First-principles data

Experimentally, unstrained GaS (P63/mmc) has a smallest direct gap of 2.92 eV (modulated reflectance at room temperature). Within GW (G0W0@HSE06), beta-gallium(II) sulfide (sheared by +3.6% between the [1-100] and [0001] axes) is found to have a calculated smallest direct gap of 3.427 eV.
Measurements on AgGaO2 (Pna21) find a band gap of 2.2 eV (powder). Within HSE, delafossite silver gallium oxide (R-3m) is found to have a calculated smallest direct gap of 3.493 eV.
monoclinic Ca2SnGeSe4 (P2/m) was studied in evGW0@r2SCAN, where its calculated smallest direct gap equals 1.677 eV.
rhombohedral SrAl2P2 (R-3m) (constrained to the SrIn2P2 lattice) was studied in CAM-B3LYP, where its calculated smallest direct gap equals 3.478 eV.
Within DFT-LDA, monoclinic PSeCl (P2_1/m) is found to have a calculated smallest direct gap of 0.726 eV.
cubic CsYbCl3 (+0.8% axial strain in the [110] direction) was studied in DFT-LDA, where its calculated smallest direct gap equals 0.708 eV.
In3GaO6 (R3) was studied in PBE0, where its calculated smallest direct gap equals 3.843 eV.
Within HSE, orthorhombic Mg3ZnO4 (Cmmm) ((001) plane strained biaxially by -1%) is found to have a calculated smallest direct gap of 5.448 eV.
trigonal KAlO2 (potassium aluminate) (P-3m1) was studied in GGA-PBEsol, where its calculated smallest direct gap equals 4.603 eV.
rhombohedral Mg2Pb2S3Se (R3m) was studied in GGA-PBEsol, where its calculated smallest direct gap equals 1.187 eV.
Experimentally, Cd0.5Zn0.5S0.5Se0.5 (wurtzite, P63mc) has a band gap of 2.45 eV (film, 300 K, optical transmission). Within r2SCANh, rhombohedral CdZnSSe (R3m) is found to have a calculated smallest direct gap of 1.851 eV.
Within r2SCAN+D4, rhombohedral Mg2In3GaO8 (R-3m) ((11-20) plane strained biaxially by -3.6%) is found to have a calculated smallest direct gap of 2.874 eV.